SevenNet-l3i5 (machine-learned potential) predicts that theta-TaN (remark: without LO-TO splitting) has a top zone-centre optical mode of 503 cm^-1.
PET-OMat-S (machine-learned potential) predicts that Hg2SSe (P3m1) (-2.25% biaxial strain in the (0001) plane, other dimensions held) (remark: without LO-TO splitting) has a top zone-centre optical mode of 241 cm^-1.
PET-OMAD-S (machine-learned potential) predicts that Au$_{2}$CuInSb (P3m1) (remark: without LO-TO splitting) has a top zone-centre optical mode of 165 cm^-1.
PET-OMat-S+D3(BJ) (machine-learned potential) gives Sc$_{7}$InN$_{8}$ (P2/m) (remark: without LO-TO splitting) a top zone-centre optical mode of 652 cm^-1.
Stillinger-Weber (force field) gives zinc-blende CdTe ((001) in-plane biaxial strain of +0.75%) (remark: without LO-TO splitting) a top zone-centre optical mode of 169 cm^-1. When unstrained CdTe (F-43m) is measured, the highest zone-centre phonon is 141 cm⁻¹ (Raman scattering).
rev-vdW-DF2 gives rock-salt ZrN (Fm-3m) (remark: without LO-TO splitting) a top zone-centre optical mode of 494 cm^-1.
SevenNet-l3i5 (machine-learned potential) predicts that YScGa$_{4}$N$_{6}$ (Cm) (remark: without LO-TO splitting) has a top zone-centre optical mode of 626 cm^-1.
MACE-MPA-0+D3(BJ) (machine-learned potential) predicts that Ga$_{2}$Al$_{3}$P$_{2}$As$_{3}$ (R3m) (remark: without LO-TO splitting) has a top zone-centre optical mode of 435 cm^-1.
RPBE gives a 2D slab of CoCl$_{2}$ (remark: without LO-TO splitting) a top zone-centre optical mode of 244 cm^-1.
DFT-PBEsol predicts that Au$_{4}$OS (P-43m) (remark: without LO-TO splitting) has a top zone-centre optical mode of 541 cm^-1.
PET-OMat-S (machine-learned potential) predicts that ZrNbN$_{2}$ (P4/mmm) (uniaxial [110] strain of -1%) (remark: without LO-TO splitting) has a top zone-centre optical mode of 497 cm^-1.
DFT-PBEsol gives Sc$_{2}$O$_{3}$ (R-3c) (remark: without LO-TO splitting) a top zone-centre optical mode of 638 cm^-1. In the lab, Sc2O3 (Ia-3) shows a highest zone-centre phonon of 669 cm⁻¹ (powder, Raman).
optB88-vdW gives BaSnO$_{2}$ (P4mm) (remark: without LO-TO splitting) a top zone-centre optical mode of 297 cm^-1.
DFT (LDA) predicts that a sheet of MoS2 (+1.2% biaxial strain in its plane) (remark: without LO-TO splitting) has a top zone-centre optical mode of 473 cm^-1.
SevenNet-l3i5 (machine-learned potential) predicts that Ba$_{2}$ZrNbO$_{6}$ (P4/mmm) (remark: without LO-TO splitting) has a top zone-centre optical mode of 555 cm^-1.
MACE-MPA-0 (machine-learned potential) predicts that Ti4V4CN7 (Amm2) (remark: without LO-TO splitting) has a top zone-centre optical mode of 597 cm^-1.
GFN1-xTB (tight binding) predicts that NbReS8W2 (Pmm2, #25) (remark: doubtful: it relaxed to a cell whose proportions differ from the given one's by over 8%; without LO-TO splitting) has a top zone-centre optical mode of 404 cm^-1.
rigid-ion Morse (force field) gives Ca3ZnO4 (Pmm2) (remark: without LO-TO splitting) a top zone-centre optical mode of 606 cm^-1.
MACE-MPA-0 (machine-learned potential) gives TiMoAl$_{4}$ (Amm2) (remark: without LO-TO splitting) a top zone-centre optical mode of 345 cm^-1.
PET-OMat-S (machine-learned potential) gives GeAs2S2Te2 (Imm2) (remark: without LO-TO splitting) a top zone-centre optical mode of 322 cm^-1.
DFT (LDA) gives galena (PbS) (Fm-3m) ((001) in-plane biaxial strain of -0.5%) (remark: without LO-TO splitting) a top zone-centre optical mode of 70 cm^-1. In the lab, unstrained PbS (Fm-3m) shows a highest zone-centre phonon of 65 cm⁻¹ (at 300 K).
DFT-r2SCAN gives HfTiO$_{4}$ (P-4m2) (remark: without LO-TO splitting) a top zone-centre optical mode of 702 cm^-1.
PET-MAD-S 1.6 (machine-learned potential) predicts that Li$_{3}$WF$_{6}$ (Fm-3m) (remark: without LO-TO splitting) has a top zone-centre optical mode of 621 cm^-1.
DFT-PBEsol gives Ga2InN3 (P-3m1) (remark: without LO-TO splitting) a top zone-centre optical mode of 597 cm^-1.
MACE-MPA-0 (machine-learned potential) gives YTaO$_{4}$ (P-4m2) (remark: without LO-TO splitting) a top zone-centre optical mode of 655 cm^-1. In experiments on YTaO4 (M fergusonite (monoclinic)), the highest zone-centre phonon is 825 cm⁻¹ (Raman-active modes only, Raman spectroscopy).
CHGNet 0.3.0 (machine-learned potential) gives Li2ZrMoO6 (R3) (remark: without LO-TO splitting) a top zone-centre optical mode of 709 cm^-1.
DFT (LDA) predicts that CrF$_{2}$ (P2$_{1}$/c) (remark: without LO-TO splitting) has a top zone-centre optical mode of 508 cm^-1.
DFT-PBEsol predicts that La$_{3}$YN (Pm-3m) (at the lattice parameters of La$_{3}$InN) (remark: without LO-TO splitting) has a top zone-centre optical mode of 258 cm^-1.
PET-MAD-S 1.6 (machine-learned potential) predicts that Al$_{2}$AsSb (R3m) (uniaxial [11-20] strain of +2%) (remark: without LO-TO splitting) has a top zone-centre optical mode of 352 cm^-1.
DFT-PBE gives chalcopyrite CdSiAs$_{2}$ ((001) in-plane biaxial strain of +1.5%) (remark: without LO-TO splitting) a top zone-centre optical mode of 364 cm^-1.
DFT-PBEsol gives Sc$_{2}$InAl$_{2}$N$_{5}$ (R-3m) ([0001] axis strained by +2%, remaining dimensions unchanged) (remark: without LO-TO splitting) a top zone-centre optical mode of 697 cm^-1.
GFN1-xTB (tight binding) predicts that Pb$_{6}$ZnTe$_{7}$ (R-3m) (remark: without LO-TO splitting) has a top zone-centre optical mode of 171 cm^-1.